{"compound": "MoAlB MAB phase", "space_group": "Cmcm, #63", "method": "DFT (PBEsol)", "B_0 [GPa]": 221, "measured": "bulk modulus = 232.9 GPa (layered orthorhombic MoAlB, ceramic, 300 K, resonant ultrasound spectroscopy)"}
{"compound": "Au2Bi", "space_group": "Fd-3m, #227", "system": "external pressure of 4 GPa", "method": "DFT (PBEsol)", "B_0 [GPa]": 144}
{"compound": "A-type yttrium(III) oxide", "method": "PET-OMAD-S (machine-learned potential)", "B_0 [GPa]": 147, "measured": "Y2O3 (Ia-3): bulk modulus = 149.5 GPa (single crystal, Brillouin scattering)"}
{"compound": "HfTi2CN2", "space_group": "P-3m1, #164", "method": "DFT (PBEsol)", "B_0 [GPa]": 266}
{"compound": "YSeH", "space_group": "P-6m2", "method": "DFT (PBEsol)", "B_0 [GPa]": 91}
{"compound": "ordered Ta0.25Nb0.75", "space_group": "Fm-3m, #225", "method": "DFT (PBEsol)", "B_0 [GPa]": 190}
{"compound": "CaF2-type platinum dialuminide", "method": "DFT (PBE)", "B_0 [GPa]": 130}
{"compound": "LiGa2", "space_group": "Fm-3m, #225", "method": "DFT (PBE)", "B_0 [GPa]": 35}
{"compound": "Ta3Ru2Ti", "space_group": "P4/mmm, #123", "method": "MACE-MPA-0 (machine-learned potential)", "B_0 [GPa]": 205}
{"compound": "ScGaAl2N4", "space_group": "R3m, #160", "method": "DFT (PBEsol)", "B_0 [GPa]": 239}
{"compound": "rock-salt lanthanum monosulfide", "method": "DFT (PBEsol)", "B_0 [GPa]": 90, "measured": "bulk modulus = 89 GPa (powder, synchrotron X-ray diffraction in a diamond anvil cell)"}
{"compound": "delafossite silver indium oxide", "space_group": "R-3m, #166", "system": "+4.5% (0001) biaxial strain", "method": "DFT (PBEsol)", "B_0 [GPa]": 98}
{"compound": "rock-salt potassium chloride", "method": "DFT (PBE)", "B_0 [GPa]": 17, "measured": "bulk modulus = 17.5 GPa (rocksalt, 298 K, isothermal, from compiled compressibilities)"}
{"compound": "TaRu2Al", "space_group": "P4/mmm", "method": "DFT (PBEsol)", "B_0 [GPa]": 257}
{"compound": "hcp Sc", "space_group": "P63/mmc", "method": "DFT (PBE)", "B_0 [GPa]": 55, "measured": "bulk modulus = 56.6 GPa (α, close-packed hexagonal, 300 K)"}
{"compound": "TaNbC2", "space_group": "P4/mmm", "system": "1 + 1 superlattice", "method": "DFT (PBEsol)", "B_0 [GPa]": 333}